DFT results

Cd2SSe [P3m1, no. 156], neutral vacant Se site (Va_Se), 36-atom supercell, referenced to the pure elements
functional: PBE+D3(BJ)
remark: doubtful: it includes the strain energy of another functional's geometry
ΔEf: 2.59 eV

ScGe2SbTe5 [P3m1], neutral Sc vacancy, 36-atom cell, from the pure elements
functional: PET-OMat-S (machine-learned potential)
remark: doubtful: it includes the strain energy of another functional's geometry
ΔEf: 3.95 eV

BaCu2As2 [I4/mmm, no. 139]
functional: PBEsol
unit-cell parameter a: 4.217 angstrom
c-axis length: 11.24 angstrom
ρ: 6.881 g/cc
mean nearest-neighbour distance: 2.636 angstrom
shortest interatomic distance d_min: 2.455 angstrom
expt.: a = 4.445, c = 10.073 Å (ThCr2Si2 type, single crystal, 300 K, single-crystal X-ray diffraction)

PbI2 (lead(II) iodide) [P42/mnm, no. 136], (001) surface, film thickness 11.8 Å
functional: HSE06@PBE
calculated Eg: 2.46 eV
expt.: bulk PbI2 (P-3m1): band gap = 2.6 eV (300 K)

Te2GeO6 [P21/c, no. 14], Cl on the O site (Cl_O) (site 2 of 3), substituted fraction x = 1/24
functional: r2SCAN
remark: doubtful: it includes the strain energy of another functional's geometry
ΔE_sub: 2.39 eV

α-Sn [Fd-3m], (111) surface, 7.5 Å film, hydrogen-capped
functional: PBE
remark: doubtful: it includes the strain energy of another functional's geometry
excess energy per unit surface area vs. the bulk and free H2 molecules: 0.327 J m⁻²

C15 NbCo2 [Fd-3m, no. 227], neutral Nb-on-Co antisite defect (Nb_Co), 24-atom simulation cell
functional: LDA
remark: doubtful
M_tot per cell: 0.015 μ_B

GeSi5N8 [R-3m, no. 166]
functional: PBEsol
unit-cell parameter a: 5.542 angstrom
c-axis length: 13.64 angstrom

hcp Ru [P63/mmc], neutral Ru vacancy, 36-atom cell
functional: PBE
density of electronic states g(E) within roughly 0.4 eV on either side of the Fermi level: 0.885 states/eV per atom

SnBiSbTe4, ultrathin sheet
functional: HSEsol
remark: doubtful
electron affinity χ: 4.32 eV

SiGe [P21, no. 4], Sb on the Si site (Sb_Si) (site 7 of 8), substituted fraction x = 1/16
functional: PBE
calculated widest gap in the density of states around EF: 0.469 eV
calculated HOMO-LUMO gap: 0.000 eV
expt.: Si0.5Ge0.5 (alloy, amorphous): optical gap = 1.45 eV (film, hydrogenated a-Si,Ge:H, about 50 at.% Ge, glow discharge, Tauc plot)

α-MoO3 [Pnma], sheet, 1 layer
functional: rev-vdW-DF2
directionally averaged hole effective mass (harmonic mean): 1.194 m0

HfTiO4 [C2/m], (100) surface, 5.1 Å film
functional: WC
electron affinity χ: 3.06 eV

MnNiAl2 [P4/mmm], (110) surface, 7.9 Å film
functional: PBE
WF: 4.64 eV

NaCl-type scandium antimonide(001) slab, film thickness 5.9 Å
functional: PBE
remark: doubtful
WF: 4.18 eV

GaAl3N4 [Cm, no. 8], neutral vacant N site (Va_N) (site 1 of 4), -2.25% biaxial epitaxial strain on (001), i.e. {10-11} of the hexagonal parent, 32-atom simulation cell
functional: PBEsol
remark: doubtful
M_tot per cell: 0.121 μ_B
largest local magnetic moment (spin contribution): 0.011 μ_B